## Rh3Zn2Si (#65)
r2SCAN meta-GGA results
mean atomic volume: 13.0 Å³ per atom

## (001) CaSc2Rh4Ge3 surface (#115)
r2SCAN meta-GGA results
remark: perhaps lowered by a distortion
specific surface energy: 0.62 J/m²

## Mg2TiIr3 (P-3m1), (11-22) surface
r2SCAN meta-GGA results
electron work function: 4.05 eV

## (11-24) TiPtAl surface (#194)
GGA-PBEsol results
electron work function: 4.31 eV

## Zn2FeV3O11 (P-1), (001) surface
r2SCAN meta-GGA results
specific surface energy: 0.55 J/m²

## Li2In3SbO8 (#166)
HSE06 hybrid DFT results
calculated Eg (direct): 3.81 eV
calculated band-gap energy (incl. SOC): 3.69 eV

## N6SO2 (#15)
r2SCAN+rVV10 results
mean atomic volume: 14.1 Å³ per atom
observed: volume = 14.70 Å³/atom (150 K, diffraction)

## Co23B6 (Fm-3m), (111) surface
r2SCAN meta-GGA results
electron work function: 4.53 eV